Simulation summary

r²SCAN+rVV10 gives In3ClF2 in R3 a computed band gap of 1.78 eV.
r2SCAN gives orthorhombic RaLaFe2O5 in Pmm2 a computed band gap of 0.64 eV.
HSE06 gives monoclinic Al2Si8C9O in Cm a computed band gap of 3.10 eV.
r2SCAN gives tetragonal Ca2HfZrO6 in P42/n a computed band gap of 4.60 eV.
GW (G₀W₀@r²SCAN) predicts that BeZn2P2 in P42/nmc (start: r²SCAN) has a computed band gap of 1.58 eV.
r2SCAN predicts that FeCoB in I41/amd has a computed band gap of 0.00 eV.
HSE06 gives tetragonal Sr3Cu2Al2O5S2 in I4/mmm a computed band gap of 3.00 eV.
G0W0 with spin-orbit coupling gives Ba3TiO4(O2) in R3c a computed band gap of 6.19 eV.
HSE06 gives tetragonal Na7CuTa4Sb4O24 in P-4 a computed band gap of 1.94 eV.
PBEsol gives CaNb2O4 in Pbcm a computed band gap of 1.36 eV.
r2SCAN gives monoclinic Tl2Cu2ZrTiTe6 in C2/m a computed band gap of 0.00 eV.
HSE06 predicts that hexagonal Y3CuGeS7 in P63 has a computed band gap of 2.86 eV. In experiments on Y3CuGeS7 (P63), the band gap is 2.12 eV (hexagonal, approximate value).
r²SCAN+U predicts that orthorhombic LaCuO3 in Pbcm has a computed band gap of 1.15 eV.
PBE0 predicts that rhombohedral NH4NaLi2Lu3Be2F17 in R3 has a computed band gap of 9.44 eV.
r²SCAN+rVV10 predicts that CdTh6Te5 in P4/mmm has a computed band gap of 0.00 eV.
r2SCAN predicts that Y3Pa4C10 in C2/m has a computed band gap of 0.00 eV.
r2SCAN gives monoclinic CaCdHf2O6 in P21/m a computed band gap of 4.02 eV.
HSE06 predicts that Zr9O10 in C2 has a computed band gap of 0.47 eV.
HSE06 predicts that X2-Y2SiO5 in C2/c has a computed band gap of 6.51 eV. In experiments on Y2SiO5 (C2/c), the optical gap is 6.69 eV (8 K).
r2SCAN gives orthorhombic DyNi4Si in Cmmm (remark: 4f levels left out) a computed band gap of 0.00 eV.
evGW0 predicts that Sr3Sc2O6 in I4/mmm has a computed band gap of 4.95 eV.
PBEsol predicts that TaVCr in Cmcm has a computed band gap of 0.00 eV.
PBEsol gives orthorhombic Ta3WNiSi in Cmm2 a computed band gap of 0.00 eV.
HSE06 gives tetragonal Cd6OS5 in P-4m2 a computed band gap of 1.85 eV.